DFT results

tetragonal rutile O2Sn was studied in HSE06 with independent particles, where its Abbe number νd calculated with HSE06 bands equals 32.2, its ion-clamped IPA dielectric constant computed on HSE06 bands equals 3.64 and its absorption coefficient α at λ = 193 nm from the HSE06 band structure equals 18.16 per μm. In experiments on it, the electronic permittivity is 4 (rutile, directional average).

Within HSE06 with independent particles, rock-salt MnO is found to have an Abbe number νd calculated with HSE06 bands of 27.4, an ion-clamped IPA dielectric constant computed on HSE06 bands of 4.16 and an absorption coefficient α at λ = 193 nm from the HSE06 band structure of 35.15 per μm. Measurements on it find an electronic permittivity of 4.95 (experimental column of Table I).

RbCo3O6 (space group C2/m) was studied in HSE06 with independent particles, where its Abbe number νd calculated with HSE06 bands equals 4.8, its ion-clamped IPA dielectric constant computed on HSE06 bands equals 4.85 and its absorption coefficient α at λ = 193 nm from the HSE06 band structure equals 95.13 per μm.

Within HSE06 with independent particles, CoO4SmSr (space group No. 107) is found to have an Abbe number νd calculated with HSE06 bands of 17.3, an ion-clamped IPA dielectric constant computed on HSE06 bands of 4.51 and an absorption coefficient α at λ = 193 nm from the HSE06 band structure of 30.03 per μm.